Simulation summary

* TiSnS4 in P3m1: PBE+D3(BJ) calculated energy band gap 0.38 eV
* Cd4SSeTe2 in Pm: B3PW91 calculated energy band gap 1.12 eV
* MgPbSSe in P3m1, on the lattice of MgCdSSe: HSE06@PBE calculated energy band gap 1.00 eV
* cubic perovskite LaAlO3, (001) plane strained biaxially by +1.6%, remaining dimensions unchanged: GW (G0W0@PBE) calculated energy band gap 4.60 eV [measured: unstrained LaAlO3 (perovskite, R-3c): band gap = 5.6 eV]
* Pb2O3 in P21/c: r2SCAN calculated energy band gap 1.39 eV
* Cd2ZnSe3 in P3m1: PBE+D3 calculated energy band gap 0.60 eV [measured: Cd2ZnSe3 (alloy, P63mc): band gap = 1.99 eV (295 K, photoluminescence)]
* InGaS3 in Cm: PBEsol calculated energy band gap 1.00 eV [measured: InGaS3 (P61): band gap = 2.73 eV (imaging spectroscopic ellipsometry)]
* CsMnAs2Te7 in C2: vdW-DF-C09 calculated energy band gap 0.00 eV